crystal  symmetry  case  method  remark  result  experiment
Cs2 F6 Si1  Fm-3m, cubic  pressurized to 5 GPa  PBEsol  -  volume 16.3 Å³/atom  Cs2 F6 Si1 (Fm-3m) at ambient pressure: volume 19.52 Å³/atom (diffraction)
N4 Nb2 Ta1 Zr1  P-6m2, hexagonal  ε_[0001] = -1.5%, uniaxial  PBEsol  -  density of states within about 0.2 eV of the Fermi level 0.233 states/eV per atom; energy relative to the unstrained cell 4.742 meV/atom; uniaxial stress, positive in tension -8.993 GPa  -
K1 O6 Y1 Zr2  Amm2, orthorhombic  -  r2SCAN  -  computed band gap 4.20 eV  -
F1 N1 Zr1  F-43m, cubic  -  PBE  -  computed band gap 3.25 eV  -
SnSiO4  P21  -  SevenNet-0 (machine-learned potential)  -  lowest optical phonon at the zone centre (negative if imaginary) 80.91 cm⁻¹  -
BaMgAgN  F-43m  -  PBEsol  -  lowest optical phonon at the zone centre (negative if imaginary) -168.6 cm⁻¹  -
Cd1 Mg1 S1 Se1  R3m, rhombohedral  -  PBEsol  -  computed band gap 1.30 eV  -
Hf1 Si1  Fm-3m, cubic  -  LDA  without LO-TO splitting  highest zone-center phonon frequency 361 cm-1  -
W4S3Se5  P3m1  P3m1 order with 15% unlike pairs  GFN1-xTB (tight binding)  -  energy relative to the P3m1 order with 30% unlike pairs 8.151 meV/atom  -
B8 Cr1 Mn1  C2/m, monoclinic  ε_[100] = -1.2%, uniaxial  MACE-MPA-0 (machine-learned potential)  -  volume 7.4 Å³/atom  -
TbH2  Fm-3m  -  PBEsol  not the ground state  volume 11.6 Å³/atom  volume 12.03 Å³/atom (diffraction)
chalcopyrite CuBS2  -  +2.4% biaxial strain in (001), no Poisson relaxation  LDA  -  mean electron effective mass 0.44 m_e  -
TiCl4  P2/c  -  r2SCAN+D3(BJ)  -  volume 24.5 Å³/atom  TiCl4 (P21/c): volume 29.62 Å³/atom (150 K, diffraction)
C1 Ge3 Si4  P-43m, cubic  ε_[111] = +1%, uniaxial  SevenNet-0 (machine-learned potential)  -  volume 18.5 Å³/atom  -
Br1 I2 Na3  P-3m1, trigonal  ε_biax = +1% in the (0001) plane  GW (G0W0 from PBE)  -  computed smallest direct gap 5.329 eV  -
Ge3 N8 Si2 Zr1  C2, monoclinic  ε_biax = +3% in the (001) plane  PBEsol  -  volume 11.7 Å³/atom  -
MnVN2Br2  P-6m2  +1.5% biaxial strain in the (0001) plane  LDA  -  computed band gap 0.00 eV  -
Na1 Ni2 O3 Tl1  P2_12_12_1, orthorhombic  -  PBE+U  -  volume 13.6 Å³/atom  -
L12 NbCo3  -  -  AM05  -  volume 11.6 Å³/atom  -
Cs1 F3 Mo1  Pm-3m, cubic  -  LDA  -  density of states within about 0.2 eV of the Fermi level 0.510 states/eV per atom; spin polarisation near the Fermi level -55.57 %; largest spin moment on one atom 1.561 μB  -
CuI2  P4/mmm  -  PBE+D3(BJ)  -  volume 37.3 Å³/atom  -
Re2O4Cl5  P1  -  rev-vdW-DF2  -  volume 21.8 Å³/atom  volume 22.82 Å³/atom (diffraction)
Ge1 Pb3 Sn2  Cm, monoclinic  -  PBE  -  density of states within about 0.2 eV of the Fermi level 0.224 states/eV per atom  -
Mg1 O4 Sn3  P4mm, tetragonal  -  rev-vdW-DF2  -  formation energy -1.69 eV/atom  -